Simulation summary

[PET-OMat-S (machine-learned potential)] TiVO4 (Pc, no. 7), ε_[010] = -0.75%, uniaxial: mean atomic volume = 10.5 Å^3/atom
[MACE-MPA-0 (machine-learned potential)] Ta2CN (P3m1, no. 156): mean atomic volume = 13.0 Å^3/atom
[SevenNet-l3i5 (machine-learned potential)] ordered AgGa0.5Al0.5O2 (C2/m, no. 12): mean atomic volume = 11.3 Å^3/atom
[PET-OMAD-S (machine-learned potential)] Ti2MoPtSi4 (Pm, no. 6), +1% equibiaxial strain in (001): mean atomic volume = 14.5 Å^3/atom
[DFT-PBE] RbLuSe2 (R-3m, no. 166), ε_[0001] = +3%, uniaxial: mean atomic volume = 30.5 Å^3/atom [experiment: unstrained RbLuSe2 (R-3m): volume = 29.06 Å³/atom (153 K, diffraction)]
[DFT-PBEsol] YSc2N3 (Immm, no. 71), ε_[100] = +1%, uniaxial: mean atomic volume = 12.3 Å^3/atom
[PET-OMAD-S (machine-learned potential)] Ta2CS (R-3m, no. 166): mean atomic volume = 13.4 Å^3/atom
[DFT-PBEsol] bct tin (I4/mmm, no. 139): mean atomic volume = 26.1 Å^3/atom [experiment: volume = 29.51 Å³/atom (diffraction)]
[PET-OMat-S (machine-learned potential)] cadmium telluride (P6_3/mmc, no. 194): mean atomic volume = 29.3 Å^3/atom [experiment: CdTe (F-43m): volume = 34.01 Å³/atom (diffraction)]
[DFT-PBE] TlInAsBr (Fmmm, no. 69), +2% equibiaxial strain in (100): mean atomic volume = 32.5 Å^3/atom
[SevenNet-l3i5 (machine-learned potential)] strontium magnesium niobate (P-3m1, no. 164), ε_[11-20] = +0.5%, uniaxial: mean atomic volume = 13.4 Å^3/atom
[DFT-PBE] VNbC2 (P-6): mean atomic volume = 10.9 Å^3/atom
[PET-MAD-S 1.6+D3(BJ) (machine-learned potential)] W2MoS5Se (Cm, no. 8), ε_[010] = +2%, uniaxial: mean atomic volume = 18.5 Å^3/atom
[DFT (r2SCAN)] H2HgGeO4 (Pmc2_1, no. 26): mean atomic volume = 9.8 Å^3/atom
[MACE-MPA-0 (machine-learned potential)] PtSe (P4_2/mmc, no. 131): mean atomic volume = 22.2 Å^3/atom
[revPBE] Mg2SnTiO6 (Pmm2): mean atomic volume = 14.3 Å^3/atom
[DFT-PBE] Mn3AlC (Pm-3m, no. 221), spin-restricted: mean atomic volume = 10.8 Å^3/atom
[DFT (r2SCAN)] NiAs-type cobalt monoantimonide: mean atomic volume = 16.5 Å^3/atom [experiment: volume = 16.79 Å³/atom (diffraction)]
[SevenNet-l3i5 (machine-learned potential)] LaYSc2O6 (Pm, no. 6), at 3 gigapascals: mean atomic volume = 13.5 Å^3/atom
[GFN1-xTB (tight binding)] fcc copper: mean atomic volume = 14.0 Å^3/atom [experiment: volume = 11.81 Å³/atom (diffraction)]
[DFT (LDA)] ScGaSe2Te (R3m): mean atomic volume = 22.9 Å^3/atom
[DFT (r2SCAN)] In2GaAs2Sb (P-3m1, no. 164), -0.8% equibiaxial strain in (0001): mean atomic volume = 23.1 Å^3/atom
[DFT-PBEsol] ordered Hf0.25Zr0.75O2 (I-42m, no. 121): mean atomic volume = 11.0 Å^3/atom
[DFT-PBE] beta-tin nitride, -2% equibiaxial strain in (11-20): mean atomic volume = 16.8 Å^3/atom